DFT-PBEsol gives NaCdPO4 (I-4) (-1.5% biaxial strain in the (100) plane) a mean atomic volume of 15.2 Å3/atom. Measurements on unstrained NaCdPO4 (Pna21) find a volume of 12.71 Å³/atom (diffraction). DFT-HSE06 predicts that ordered Sn0.25Ge0.75S (Pm) (-2.4% biaxial strain in the (001) plane) has a calculated E_gap of 0.99 eV. In experiments on Sn0.25Ge0.75S (Pnma), the band gap is 1.4 eV (nanostructure, diffuse reflectance). DFT-r2SCAN gives Cu3AuSb8 (copper gold antimonide) (C2/m) a formation energy from the elements of 0.06 eV/atom. BLYP predicts that KLiTa2O6 (potassium lithium tantalum oxide) (Fm-3m) has a Debye temperature ΘD from the average sound velocity of 582.1 K. TM gives Cu2SnSSe2 (Cmc21) (remark: doubtful: it includes the strain energy of another functional's geometry) a formation energy from the elements of -0.22 eV/atom. DFT-PBEsol predicts that intermetallic TiTa2Ru3 (P4/mmm) has an elastic stiffness c33 of 348.9 GPa, an elastic stiffness c44 of 90.29 GPa, a Poisson's ratio (Voigt–Reuss–Hill average) of 0.344, a longitudinal sound velocity vl (polycrystalline) of 5.377 km/s, a speed of sound (shear waves, polycrystal) of 2.623 km/s and a Debye temperature ΘD from the average sound velocity of 355.6 K. DFT-PBEsol gives BaCaBiF (barium calcium bismuth fluoride) (P4/nmm) (remark: without LO-TO splitting) a highest phonon wavenumber at q = 0 (without LO–TO splitting) of 217 1/cm. DFT-HSE06 predicts that In2Ga4PAs5 (Pmm2) (-1.2% uniaxial strain along [001]) has a mean atomic volume of 24.1 Å3/atom. DFT-r2SCAN gives NiCo2Al3 (P4/mmm) a formation energy from the elements of -0.57 eV/atom. LDA (VWN) gives MgZn5Te6 (magnesium zinc telluride) (P-31m) a D(E) averaged from about 0.4 eV below to about 0.4 eV above EF of 0.361 states/eV per atom. DFT-PBEsol predicts that Al6As5Sb (P3m1) has a calculated E_gap of 0.45 eV. DFT-HSE06 predicts that Sc2InGaN4 (scandium indium gallium nitride) (Amm2) (-3.6% uniaxial strain along [100]) has a calculated E_gap of 2.43 eV. optB86b-vdW gives Li3AgCl4 (lithium silver chloride) (R3m) (+1% biaxial strain in the (0001) plane) a calculated E_gap of 2.68 eV. vdW-DF3-opt1 gives PbWO3 (lead tungsten oxide) (Pm-3m) a calculated E_gap of 0.00 eV. DFT-PBEsol gives ordered Si0.5Ge0.5O2 (Pnc2) a formation energy from the elements of -2.20 eV/atom. DFT-r2SCAN gives LaCuTe (lanthanum copper telluride) (P-6m2) (remark: doubtful) an average Fermi velocity of 3.560 10⁵ m/s. DFT-r2SCAN gives YTi2Mn3 (P4/mmm) (remark: doubtful; without LO-TO splitting) a highest phonon wavenumber at q = 0 (without LO–TO splitting) of 224 1/cm. mBEEF gives BaIn2H2 (barium indium hydride) (P-3m1) a D(E) averaged from about 0.2 eV below to about 0.2 eV above EF of 0.049 states/eV per atom. BLYP predicts that LiHfRhPb (F-43m) has a compression modulus of 102 GPa. DFT (LDA) predicts that intermetallic ZnNiGaAl (P4mm) has a D(E) averaged from about 0.2 eV below to about 0.2 eV above EF of 0.300 states/eV per atom and an average Fermi velocity of 7.535 10⁵ m/s. MACE-MPA-0 (machine-learned potential) predicts that MgGaAlO4 (Imma) (remark: without LO-TO splitting) has a highest phonon wavenumber at q = 0 (without LO–TO splitting) of 692 1/cm. DFT-HSE06 predicts that Li3VTe4 (P-43m) has a calculated E_gap of 1.83 eV. DFT (LDA) predicts that AcAgOSe (P4/nmm) (remark: doubtful) has a mean clamped-ion dielectric constant of 7.823 and a mean long-wavelength refractive index of 2.797. DFT-PBEsol gives InAl2P3 (I-4m2) (at 8 GPa) a frequency of the lowest Γ-point optical mode (negative values denote imaginary frequencies) of 70.08 1/cm, a κl,avg (300 K) of 21.08 W/(m·K), a κph(300 K) perpendicular to the c axis of 24.82 W/(m·K) and a lattice thermal conductivity (κxx + κyy + κzz)/3 at 300 K with one isotope per element of 21.12 W/(m·K).